First-principles data

SevenNet-0+D3(BJ) (machine-learned potential) gives SnHf₂O₆ (P3̄m1) a V/N of 11.0 A^3/atom. rigid-ion Morse (force field) gives α-quartz GeO₂ (P3₂21) (+1.2% biaxial strain in the (0001) plane) a V/N of 17.1 A^3/atom. As measured, unstrained GeO2 (P3221) has a volume of 13.53 Å³/atom (diffraction).